Computed values

We ran DFT-PBE on GeSi2O6 (#5) (remark: doubtful) and found that its directional harmonic mean hole mass ⟨1/m_h*⟩⁻¹ is 3.420 m0.

When Ga2AlBP4 (#6) (under biaxial strain of -1.5% in the (001) plane) is calculated with DFT-PBEsol, the calculated band-gap energy is 0.4 eV.

When an atomically thin sheet of Hf2Pt2Se3S5 is calculated with DFT-PBEsol, the lattice parameter a is 3.620 Å, the lattice parameter b is 11.99 Å, the mean nearest-neighbor separation is 2.473 Å, the thickness t measured between outermost atomic centres is 3.153 Å, the smallest first-neighbour distance of selenium is 2.470 Å and the maximum first-shell Se–neighbour separation r_max is 2.670 Å.

When SrScFe2O5 (#51) is calculated with PBE+U, the average volume per atom is 13 Å3/atom.

When ordered Al0.5Ga0.5N (#123) (uniaxial strain ε = +0.5% along [110]) is calculated with DFT-r2SCAN, the strain energy E_s is 0.200 meV/atom and the uniaxial stress σ (positive in tension) is 1.434 GPa.

When NbMnCoAl (#216) (under biaxial strain of -0.5% in the (001) plane) is calculated with DFT-PBEsol (remark: without LO-TO splitting), the top zone-centre optical mode is 343 cm⁻¹.

When 3R-CaSi2 (R-3m) (started as R-3m (form 1)) is calculated with PBEsol+D3(BJ), the average volume per atom is 21 Å3/atom. Measurements on CaSi2 (P-3m1) find a volume of 22.25 Å³/atom (diffraction).

When Zr5Te2Se2 (C2/m) (+1% biaxial strain in the (100) plane) is calculated with DFT-PBE, the calculated band-gap energy is 0.0 eV.

When h-boron nitride (#194) is calculated with PW91, the calculated band-gap energy is 3.5 eV. In the lab, it shows a band gap of 6.5 eV (hexagonal, approximate).

When BaSrZr2O6 (#38) is calculated with DFT-PBEsol, the formation enthalpy is -3.4 eV atom⁻¹.

We ran DFT-r2SCAN on C15 ScAl2 (Fd-3m) and found that its DOS within ~0.2 eV of E_F is 0.553 states/eV per atom.

We ran DFT-PBE on aluminum niobate (AlNbO4) (#14) (remark: doubtful) and found that its electron band mass is 1.10 m0.

We ran DFT-PBE on strontium magnesium fluoride (SrMgF4) (#123) and found that its density ρ is 3.848 g cm⁻³, its mean nearest-neighbor separation is 2.302 Å, its lattice parameter a is 3.808 Å, its cell parameter along the c axis is 5.593 Å and its mean bond length between the Mg site and its 8 nearest neighbours is 2.271 Å. Experimentally, SrMgF4 (Cmcm) has a density of 3.9 g/cm³ (X-ray density, X-ray powder diffraction).

We ran DFT-PBEsol on Fe5Co2Ni3 (P2/m) (-2% uniaxial strain along [010]) and found that its calculated band-gap energy is 0.0 eV.

When Ti2NbVO8 (C2/m) (at 1.5 GPa) is calculated with DFT-PBE, the average volume per atom is 11 Å3/atom.

We ran DFT-r2SCAN on TiTaGe2Si2 (#22) (uniaxial strain ε = -1.5% along [100]) and found that its DOS within ~0.2 eV of E_F is 0.263 states/eV per atom, its strain energy E_s is 3.508 meV/atom and its uniaxial stress σ (positive in tension) is -4.937 GPa.

When Ge3C5 (#215) is calculated with PET-OMAD-S (machine-learned potential) (remark: without LO-TO splitting), the top zone-centre optical mode is 850 cm⁻¹.

When Pt2NiAg2Cu7 (#25) is calculated with EAM (force field), the lowest zone-centre optic mode frequency (negative when imaginary) is 61.68 cm⁻¹.

We ran DFT-PBE on Mn6FeNi (#200) (remark: doubtful) and found that its average volume per atom is 11 Å3/atom.

We ran PET-OMat-S (machine-learned potential) on Hf2Ti3B2C3 (Cm) (remark: without LO-TO splitting) and found that its top zone-centre optical mode is 653 cm⁻¹.

When Zn2Ga2O5 (#194) (in the Zn2In2O5 lattice) is calculated with DFT-PBEsol, the mean nearest-neighbor separation is 2.051 Å and the average distance from the Ga site to its first coordination shell is 2.108 Å.

When Si2ZrTiO8 (Pmm2) is calculated with DFT-PBE (remark: doubtful: it includes the strain energy of another functional's geometry), the formation enthalpy is -2.6 eV atom⁻¹.

When AlScO3 (P3m1) (at 4.5 GPa) is calculated with B3LYP, the calculated lowest direct band-gap energy E_dir is 6.063 eV.

When ordered Hf0.75Ti0.25N (#221) (uniaxial strain ε = -1.2% along [111]) is calculated with DFT-r2SCAN, the DOS within ~0.2 eV of E_F is 0.353 states/eV per atom.

We ran MACE-MPA-0 (machine-learned potential) on ScGeSbTe4 (#67) (under biaxial strain of +0.8% in the (001) plane) and found that its average volume per atom is 31 Å3/atom.

We ran SevenNet-0 (machine-learned potential) on ordered Mg0.25Zn0.75O (#156) (uniaxial strain ε = -1% along [0001]) and found that its average volume per atom is 12 Å3/atom.

When LiMnAu2 (#225) (at p = 2 GPa) is calculated with RPBE, the DOS within ~0.2 eV of E_F is 0.478 states/eV per atom, the average Fermi velocity is 7.386 10⁵ m/s, the spin polarization P close to the Fermi level is -38.80 % and the maximum spin magnetic moment on a single atom is 3.864 Bohr magnetons.

We ran DFT-r2SCAN on MoCrGe2S2 (#10) (remark: not the ground state) and found that its DOS within ~0.2 eV of E_F is 0.566 states/eV per atom, its spin polarization P close to the Fermi level is -9.45 % and its maximum spin magnetic moment on a single atom is 1.661 Bohr magnetons.

When Sr2ZrTiO6 (Pmm2) is calculated with DFT-PBEsol, the formation enthalpy is -3.3 eV atom⁻¹.

When cubic perovskite calcium hafnate (at p = 12 GPa) is calculated with DFT-PBE (remark: doubtful), the directional harmonic mean hole mass ⟨1/m_h*⟩⁻¹ is 1.249 m0.

When ordered W0.5Mo0.5Te2 (#187) is calculated with HSE06@PBE, the calculated band-gap energy is 1.1 eV.

When BiAl3O6 (#6) is calculated with MACE-MPA-0 (machine-learned potential), the lowest zone-centre optic mode frequency (negative when imaginary) is 44.75 cm⁻¹.